Simulation summary

crystal & space group & system & functional & result & observed \\
\hline
inverse perovskite Ti3InN & - & (001) in-plane biaxial strain of +2%, no out-of-plane cell relaxation & DFT-PBEsol & calculated band-gap energy 0.0 eV & - \\
LaInN & P4/nmm & - & DFT-HSE06 & calculated band-gap energy 0.0 eV & - \\
MgRhZn & I4mm & - & PET-OMAD-S (machine-learned potential) & cell volume per atom 15 A^3/atom & - \\
TiCrSi4C6 & Pmm2 & - & DFT (LDA) & electronic DOS in a window of about ±0.4 eV centered on the Fermi energy 0.285 states/eV per atom; largest atomic spin magnetic moment 0.000 μB & - \\
V5Ni & Cmmm & pressurized to 6 GPa & PET-OMat-S (machine-learned potential) & frequency of the lowest Γ-point optical mode (negative values denote imaginary frequencies) 149.5 cm-1 & - \\
pyrite-type palladium diselenide & - & - & BEEF-vdW & cell volume per atom 21 A^3/atom & PdSe2 (Pbca): volume = 21.20 Å³/atom (diffraction) \\
RuCuGa & P4/nmm & - & DFT-PBEsol & elastic tensor component C33 196.3 GPa; elastic tensor component C44 102.5 GPa; ν_H 0.318; polycrystalline longitudinal elastic wave velocity v_l 5.353 km/s; polycrystalline transverse sound velocity 2.765 km/s; θ_D from the mean sound velocity 392.6 K & - \\
Mg2Zn3CdS2Se4 & P1 & -3% biaxial strain in the (100) plane & DFT-r2SCAN & frequency of the lowest Γ-point optical mode (negative values denote imaginary frequencies) 49.59 cm-1 & - \\
ordered FrNaTe0.75Se0.25 & I4mm & +3% strain applied along the [110] axis & DFT-PBEsol & strain energy per atom 2.415 meV/atom; longitudinal stress in uniaxial tension (+) or compression (−) 0.665 GPa & - \\
RuIr3 & P-6m2 & - & PBEsol+DMFT & long-time d-shell moment in the paramagnet (maximum over sites) 0.102 μB; largest instantaneous d-shell magnetic moment 1.584 μB; m*/m_band 1.051 & - \\
Sr2HgO2Cl2 & C2/m & - & evGW@r2SCAN & calculated band-gap energy 6.3 eV & - \\
Pb3SnS4 & P4/mmm & - & DFT-PBEsol & cell volume per atom 25 A^3/atom & - \\
ordered Zr0.5Ti0.5S3 & Pm & applied [010]–[001] shear of +3.6% & rVV10 & strain energy per atom 1.507 meV/atom; shearing stress 0.652 GPa & - \\
LuHfZr2N & P4/mmm & - & DFT-PBEsol & cell volume per atom 19 A^3/atom & - \\
CaIn2SnO6 & R3 & (10-10) biaxial strain, ε = -0.75% & DFT-PBEsol & frequency of the lowest Γ-point optical mode (negative values denote imaginary frequencies) 131.0 cm-1; orientationally averaged electronic relative permittivity ε_r,∞ 4.537; polarization-averaged long-wavelength refractive index 2.130 & - \\
In2Ga4P3Bi3 & P3m1 & - & DFT-r2SCAN & cell volume per atom 28 A^3/atom & - \\